First-principles data

With DFT (PBEsol), we obtain for trigonal YOF (C2/m symmetry prior to optimization) an energy of formation of -4.0 eV/atom. In the lab, YOF (R-3m) shows a formation enthalpy of -1235 kJ/mol, or -4.266 eV/atom (powder, 298 K, oxide melt drop solution calorimetry).
With PET-OMat-S (machine-learned potential), we obtain for Hf1 Zr1 (space group #166) (3 GPa) an enthalpy relative to the P-6m2 structure of 54.04 meV/atom.
With MACE-MPA-0 (machine-learned potential), we obtain for YScIn2N4 (space group R-3m) (-1.5% uniaxial strain along [11-20]) a volume of 13 Å³/atom.
With MACE-MPA-0+D3(BJ) (machine-learned potential), we obtain for Lu2In2AlGaN6 (space group Pm) an energy of formation of -0.9 eV/atom.
Calculations on Ga4 S1 Se3 (space group #8) with rev-vdW-DF2 yield a mean electron mass of 0.12 m_e.
Calculations on Cd1 Rh2 Sn1 (space group #225) with PET-OMat-S (machine-learned potential) yield a volume of 17 Å³/atom.
Calculations on As1 Mg2 Rb1 Se1 (space group #119) (-0.5% equibiaxial strain in (001)) with DFT (PBEsol) yield a lattice constant a of 4.644 Å, a lattice constant c of 14.63 Å, a density of 3.031 g/cm³, a mean distance to the nearest neighbour of 2.667 Å, a shortest distance from Rb to its first shell of neighbours of 3.284 Å and a longest distance from Rb to its first shell of neighbours of 3.284 Å.
With BLYP, we obtain for Fe1 Ni3 (space group #59) a density of states within about 0.2 eV of the Fermi level of 0.904 states/eV per atom, a spin polarisation near the Fermi level of -63.35 % and a largest spin moment on one atom of 2.756 μB. Experimentally, Fe1 Ni3 (Cu3Au type, Pm-3m) has an ordered moment of 2.97 μB (for Fe, ordered, neutron diffraction).
With PET-OMAD-S+D3(BJ) (machine-learned potential), we obtain for InTe (space group P63/mmc) a bulk modulus of 29 GPa. Measurements on InTe (I4/mcm) find a bulk modulus of 28.7 GPa (high-pressure diffraction).
With DFT (PBE), we obtain for Cu1 Na1 O1 (space group #139) (-1.2% equibiaxial strain in (001)) (remark: doubtful) a strain normal to the (001) plane of 0.793 %.
With MACE-MPA-0 (machine-learned potential), we obtain for Ga1 N2 Y1 (space group #156) a volume of 15 Å³/atom.
Calculations on Cl1 Cs1 I1 Rb1 (space group #160) with DFT (PBE) yield a shear modulus (Hill average) of 5.49 GPa, a Young's modulus (Hill average) of 14.01 GPa, an elastic constant C11 of 16.83 GPa, an elastic constant C12 of 6.21 GPa and an elastic constant C13 of 7.98 GPa.
With DFT (LDA), we obtain for Na2 Nb1 O6 Ta1 (space group #25) (remark: doubtful: it includes the strain energy of another functional's geometry) an energy of formation of -2.9 eV/atom.
With DFT (PBEsol), we obtain for Hf1 Se4 Zr1 (space group #115) a lowest optical phonon at the zone centre (negative if imaginary) of -48.17 cm⁻¹.
With DFT (PBE), we obtain for Ag2 Al1 As1 Co2 (space group #156) (remark: doubtful) a net moment of 0.1 μB/atom.
Calculations on C1 N1 Ru1 Ti1 (space group #8) with PET-MAD-S 1.6 (machine-learned potential) yield a lowest optical phonon at the zone centre (negative if imaginary) of 76.96 cm⁻¹.
Calculations on Nb1 O4 Ti1 (space group #119) with DFT (PBEsol) yield a density of states within about 0.2 eV of the Fermi level of 0.602 states/eV per atom, a spin polarisation near the Fermi level of 69.58 % and a largest spin moment on one atom of 0.462 μB.
With PBE+D3(BJ), we obtain for Hf1 Re1 S2 Se2 (space group #156) (+3% equibiaxial strain in (0001)) a density of states within about 0.2 eV of the Fermi level of 0.507 states/eV per atom, an energy relative to the unstrained cell of 23.33 meV/atom and a mean in-plane stress, positive in tension of 5.967 GPa.
With PET-OMat-S (machine-learned potential), we obtain for PdAg3Au2Sn2 (space group Pm) (+1% biaxial strain in the (010) plane) an energy relative to the unstrained cell of 1.177 meV/atom and a mean in-plane stress, positive in tension of 0.977 GPa.
Calculations on S1 Te1 Zn2 (space group #156) with PBE+D3(BJ) yield a mean electron mass of 0.13 m_e.
Calculations on Ge2 Hf1 O8 Zr1 (space group #3) (-1% equibiaxial strain in (100)) with DFT (PBEsol) yield an energy relative to the unstrained cell of 1.605 meV/atom and a mean in-plane stress, positive in tension of -2.104 GPa.
Calculations on N1 Ti1 (uniaxial strain ∥ [001]: +1%) with r²SCAN+D3(BJ)-ATM yield a volume of 9 Å³/atom. Experiment gives unstrained N1 Ti1 (Fm-3m) a volume of 9.51 Å³/atom (diffraction).
Calculations on SiZr2TiO8 (space group I-4) with DFT (PBEsol) yield a theoretical smallest direct gap of 3.417 eV.
Calculations on Hf1 O2 (space group #137) (-1.2% equibiaxial strain in (100)) with GLLB-SC yield a mean electron mass of 0.95 m_e.